Crystal; Space group; Case; Functional; Remark; Result; measured
rocksalt cesium fluoride; -; with r2SCAN cell and atomic positions; r²SCAN with spin-orbit coupling, by independent particles and with the shift to HSE06's gap, where absorption reaches 1 per μm; by direct transitions alone, 0.54 eV above the indirect gap; calculated optical bandgap (E_g^opt) 7.78 eV; band gap 9.9 eV (rocksalt)
RbY(TeO3)2; Pnma; -; optB86b-vdW; -; atomic volume 18 Å^3/atom; volume 17.90 Å³/atom (298 K, diffraction)